LDA gives ordered Ga0.4Al0.6P0.2Sb0.8 [R3m] (biaxially strained by +2% in the (0001) plane) a mean atomic volume of 27.5 Å^3/atom.

PBEsol gives an ultrathin sheet of ordered Hf0.4Zr0.2Ti0.4S2 a conduction band minimum below the vacuum level of 5.55 eV.

LDA gives Ni9Pt2Pd [P4/mmm] a D(E) averaged from about 0.4 eV below to about 0.4 eV above EF of 1.491 states/eV per atom, a spin polarization near the Fermi level of -51.40 % and a highest spin magnetic moment among all atomic sites of 0.698 μB.

PBE+D3(BJ) gives demicheleite-(Cl) (BiSCl) [Pnma] (-3% uniaxial strain along [010]) a longest Bi–neighbour distance in the first coordination sphere of 2.922 angstrom and a strain averaged over the two transverse directions of 1.066 %.

PBE+U gives PdCrAsO4 [C2/c] a mean atomic volume of 17.0 Å^3/atom.

MACE-MPA-0 (machine-learned potential) gives Bi2RuFeO6 [C2/m] (remark: without LO-TO splitting) a highest Γ-point phonon frequency of 576 cm-1.

PBE predicts that VCoNiSi6 [I4mm] has a D(E) averaged from about 0.2 eV below to about 0.2 eV above EF of 0.321 states/eV per atom.

PBE gives Co3PtSi8 [Cmmm] (at 4 GPa) a unit cell dimension a of 7.635 angstrom, a lattice constant b of 11.01 angstrom, a lattice parameter c of 3.796 angstrom, a volumetric mass density of 6.207 g/cm3, an average nearest-neighbor distance of 2.307 angstrom and an average distance from the Pt site to its 8 nearest neighbors of 2.464 angstrom.

PBE gives ordered Nb0.75Ta0.25Si2 [C222] a mean atomic volume of 14.8 Å^3/atom.

PW91 predicts that lutetium niobate (LuNbO4) [P-4m2] (at 12 GPa) (remark: doubtful) has a CBM effective mass of 0.57 m_e.

PBE predicts that SnGe2Te3 [P1] (P1-type order, 56% pairs of dissimilar atoms) has a configurational energy (Cm ordering taken as zero) of -0.114 meV atom⁻¹.

PBE predicts that CoAg [P-6m2] has a D(E) averaged from about 0.2 eV below to about 0.2 eV above EF of 1.033 states/eV per atom, a Fermi velocity averaged over the Fermi surface of 3.317 10⁵ m/s, a spin polarization near the Fermi level of -70.59 % and a highest spin magnetic moment among all atomic sites of 1.783 μB.

PBE gives KBa3Ru2O9 [P6_3/mmc] a volumetric mass density of 5.183 g/cm3, an average nearest-neighbor distance of 2.143 angstrom, a unit cell dimension a of 5.891 angstrom, a lattice parameter c of 17.00 angstrom and an average distance from the K site to its 6 nearest neighbors of 2.633 angstrom.

PET-MAD-S 1.6 (machine-learned potential) gives Ag2InScF6 [Fm-3m] a mean atomic volume of 16.0 Å^3/atom.

HSE06@PBE predicts that Rh2O3(II)-type gallium(III) oxide (biaxially strained by -1.2% in the (001) plane) has a calculated VBM–CBM gap of 4.28 eV. Experiment gives unstrained Ga2O3 (C2/m) a band gap of 4.8 eV.

vdW-DF-cx gives MnFeCo2Ni4 [Pmm2] (shear strain of +4.5% between the [010] and [001] directions) a D(E) averaged from about 0.2 eV below to about 0.2 eV above EF of 1.023 states/eV per atom, a spin polarization near the Fermi level of -6.66 % and a highest spin magnetic moment among all atomic sites of 2.970 μB.

LDA gives MnCoC2O6 [R-3] (remark: not the ground state) a volumetric mass density of 4.317 g/cm3, an average nearest-neighbor distance of 1.446 angstrom, a unit cell dimension a of 4.630 angstrom, a lattice parameter c of 14.54 angstrom and an average distance from the Mn site to its 6 nearest neighbors of 2.106 angstrom.

PBEsol gives zinc-blende ZnS [F-43m] (at 3 GPa) a mean atomic volume of 18.6 Å^3/atom. Experimentally, ZnS (F-43m) at ambient pressure has a volume of 20.51 Å³/atom (diffraction).

PBEsol gives Pb3ZrO5 [I4/mcm] (at 1.5 GPa) a volume change of -2.047 %.

PBE0 predicts that ordered RbTa0.5Nb0.5O3 [Fm-3m] (at the lattice parameters of K2TaNbO6) has a calculated direct band gap of 3.826 eV.

PBEsol gives CuCoOS [Cm] a net spin moment of 0.00 μB per atom.

PBEsol predicts that ordered Sr0.5Ca0.5Zr0.5Ti0.5O3 [P4/n] (uniaxial strain ∥ [110]: -2.4%) has a calculated VBM–CBM gap of 2.72 eV.

LDA gives D022 MoAl3 ([110] axis strained by +1.6%, remaining dimensions unchanged) a D(E) averaged from about 0.2 eV below to about 0.2 eV above EF of 0.802 states/eV per atom and a Fermi velocity averaged over the Fermi surface of 2.897 10⁵ m/s.

LDA predicts that In4Ga2PNAs4 [C222] has a formation enthalpy of -0.18 eV atom⁻¹.

PBE+D3(BJ) gives Ga2S2Se [P-3m1] (at 2 GPa) a unit cell dimension a of 3.651 angstrom, a lattice parameter c of 9.369 angstrom, a volumetric mass density of 4.339 g/cm3, a longest Ga–neighbour distance in the first coordination sphere of 2.346 angstrom and a volume change of -4.593 %.

revTPSS predicts that an ultrathin sheet of ordered SiAs0.5P0.5 (remark: doubtful) has a conduction band minimum below the vacuum level of 3.95 eV.

LDA gives ZrBeSi [P6_3/mmc] (biaxially strained by -3% in the (11-20) plane) a mean atomic volume of 13.3 Å^3/atom.

PBE predicts that ordered PbCdS1.75Se0.25 [Cm] (remark: doubtful: it includes the strain energy of another functional's geometry) has a formation enthalpy of -0.49 eV atom⁻¹.

LDA predicts that RbVMnO6 [Imma] (biaxially strained by +1.5% in the (100) plane) has a mean atomic volume of 12.6 Å^3/atom.

r2SCAN predicts that ordered K0.5Li0.5Te [P6_3/mmc] (at 1.5 GPa) (remark: without LO-TO splitting) has a highest Γ-point phonon frequency of 209 cm-1.

LDA gives Rb2CsScF6 [I4/m] (remark: doubtful) a hole effective mass (harmonic mean over directions) of 2.671 m_e.

PBEsol gives Ta5NbN6 [R3] a formation enthalpy of -0.91 eV atom⁻¹.